Calculated properties

Crystal; Space group; Case; experiment; Functional; Result
Tl3AsSe3 (thallium arsenic selenide); R3m; -1% (10-10) biaxial strain; unstrained Tl3AsSe3 (R3m): a = 9.8, c = 7.08 Å, density = 7.7 g/cm³; GGA-PBE; "unit-cell edge length c 7.203 Å; volumetric mass density 7.033 g/cm^3; nearest-neighbor distance averaged over all atoms 2.741 Å; smallest first-neighbour distance of selenium 2.427 Å; longest Se bond length in the first coordination shell 2.431 Å; out-of-plane strain ε⊥ for the (10-10) orientation 1.198 %"
MnRuNiGe; F-43m; -; -; MACE-MPA-0 (machine-learned potential); average volume per atom 13.1 Å³ per atom
In2AlAs3; P3m1; -; -; r2SCAN meta-GGA; theoretical band gap 0.47 eV
rhombohedral indium monoselenide; -; under uniaxial strain of -2% in the [0001] direction; -; PBE+D3(BJ); "energy difference ΔE with respect to the unstrained lattice 1.198 meV atom⁻¹; uniaxial tensile stress (negative in compression) -0.673 GPa"
cubic double perovskite barium iron molybdate; -; -; ordered moment = 4.1 μB (for Fe, give or take 0.1, at 10 K, by neutron diffraction, on a powder); LAK; "average DOS within approximately ±0.2 eV of the Fermi level 0.196 states/eV per atom; spin polarization near EF -100 %; highest spin magnetic moment among all atomic sites 3.950 μ_B"
Nb3Mo3Co7; R3m; under uniaxial strain of +2% in the [0001] direction; -; DFT-LDA; "average DOS within approximately ±0.4 eV of the Fermi level 1.206 states/eV per atom; energy difference ΔE with respect to the unstrained lattice 6.203 meV atom⁻¹; uniaxial tensile stress (negative in compression) 8.100 GPa"
HfGe2SiO8; Cmm2; -; -; GGA-PBEsol; bulk modulus 237 GPa
SnGeSe2; -; free-standing 2D crystal, in-plane strain: +3%, biaxial; -; HSE06 hybrid DFT; theoretical lowest direct band-gap energy E_dir 1.842 eV
Pt3Fe; C2/m; -; Pt3Fe (Pm-3m): formation enthalpy = -82.6 kJ/mol (give or take 0.024); SevenNet-0 (machine-learned potential); enthalpy of formation -0.09 eV/atom
Hf3W3Al2C4; P-3m1; -; -; PET-OMat-S (machine-learned potential); enthalpy of formation -0.46 eV/atom
Sr2MgReO6; Fm-3m; -; -; GGA-PBE; "average DOS within approximately ±0.2 eV of the Fermi level 0.371 states/eV per atom; spin polarization near EF 75.51 %"
ScBSe3; I-4m2; -1.5% (001) biaxial strain; -; PET-MAD-S 1.6 (machine-learned potential); "energy difference ΔE with respect to the unstrained lattice 6.314 meV atom⁻¹; mean in-plane normal stress in the tension-positive convention -3.349 GPa"